Computed values

Within SCAN, Au2CdSnS4 (space group Pmn21) (on the lattice of Au2CdGeS4) is found to have a calculated Eg^dir of 1.026 eV.
Within AK13, Al₄GaP₂As₃ (space group R3m, No. 160) is found to have a calculated Eg^dir of 2.458 eV.
NiPt₂Zr₃Ge₃ (space group P3m1, No. 156) (+0.5% isotropic strain within the (112̄0) plane) was studied in r2SCAN-L, where its calculated Eg^dir equals 1.378 eV.
Within mBJ, Bi₄SrBaO₁₂ (space group C2/m, No. 12) (+1.6% isotropic strain within the (001) plane) is found to have a calculated Eg^dir of 2.527 eV.
LiSeAsS (space group Cm, No. 8) was studied in DFT-LDA, where its calculated Eg^dir equals 0.675 eV.
SnAu₂SrSe₄ (space group I222, No. 23) was studied in HSE06 hybrid DFT, where its calculated Eg^dir equals 1.747 eV.
InB3P3As (space group Cm) (-1% biaxial strain in the (001) plane) was studied in HSE06 hybrid DFT (remark: doubtful), where its calculated Eg^dir equals 0.712 eV.
Within DFT (PBEsol), Al₃GaBAs₅ (space group R3m, No. 160) is found to have a calculated Eg^dir of 0.217 eV.
Al₆N₂P₃As (space group P3m1, No. 156) was studied in LAK, where its calculated Eg^dir equals 0.147 eV.
C₂₀H₂₀S₂ (space group P1̄, No. 2) (at 2 GPa) was studied in HISS, where its calculated Eg^dir equals 3.435 eV.
Within rVV10, fcc Ar (space group Fm-3m) (at 1.5 GPa) is found to have a calculated Eg^dir of 8.572 eV. Measurements on Ar (solid, Fm-3m) at ambient pressure find a band gap of 14.16 eV.
Within MVS, alpha-arsenic tritelluride (space group C2/m, No. 12) (uniaxial strain ∥ [001]: +2%) is found to have a calculated Eg^dir of 0.922 eV. In the lab, unstrained As2Te3 (C2/m) shows a band gap of 1.0 eV (298 K).
Within M05-2X, PdCaCl₆ (space group R3̄m, No. 166) (in the SrPdCl₆ lattice) (remark: doubtful: the run may have ended in a false, metastable or unconverged electronic or spin state) is found to have a calculated Eg^dir of 4.226 eV.
keatite (silica) was studied in DD-PBE0, where its calculated Eg^dir equals 10.15 eV. As measured, SiO2 (P42/mnm) has an optical gap of 8.75 eV (single crystal, 290 K, optical absorption threshold).
Within r2SCAN0, ZnAl4As4Te (space group R3m) is found to have a calculated Eg^dir of 3.143 eV.
Within DD-r2SCANH, Rb2GeH5F (space group I4mm) is found to have a calculated Eg^dir of 4.625 eV.
Within HSE06+D3(BJ), C₆H₁₀S₆ (space group C2, No. 5) (at 6 GPa) is found to have a calculated Eg^dir of 2.326 eV and a directionally averaged hole effective mass (harmonic mean) of 1.887 m_0.
SiSn (space group P-3m1) (+1% uniaxial strain along [11-20]) was studied in HSE06 hybrid DFT (remark: doubtful), where its calculated Eg^dir equals 0.786 eV.
Within HSE06 hybrid DFT, HfSn₃S₃Se₅ (space group P3m1, No. 156) is found to have a calculated Eg^dir of 1.824 eV.
Within GW (G0W0 from r2SCAN), ZnCd₅SSe₅ (space group P3m1, No. 156) (-3% (0001) biaxial strain, out-of-plane dimension fixed) is found to have a calculated Eg^dir of 1.626 eV.
Within BLYP, ScInSe3 (space group P2/m) (remark: doubtful: the gap is so narrow that the bands may be crossed or inverted) is found to have a calculated Eg^dir of 0.027 eV.
BiHgSrNa (space group F4̄3m, No. 216) (-1.5% isotropic strain within the (001) plane) was studied in GLLB-SC, where its calculated Eg^dir equals 1.034 eV.
Within M05-2X, Ca₂Ta₂O₇ (calcium pyrotantalate) (space group C2/m, No. 12) is found to have a calculated Eg^dir of 9.563 eV.
Within B1WC, Na₃TaF₈ (sodium octafluorotantalate) (space group C2/c, No. 15) (+2% (100) biaxial strain, out-of-plane dimension fixed) is found to have a calculated Eg^dir of 6.788 eV.